Compound	Space group	Method	Volume per atom [Å³ per atom]	expt.
Pt3Zn	I4/mmm	optB88-vdW	15.3	Pt3Zn (Pm-3m): volume = 14.75 Å³/atom (diffraction)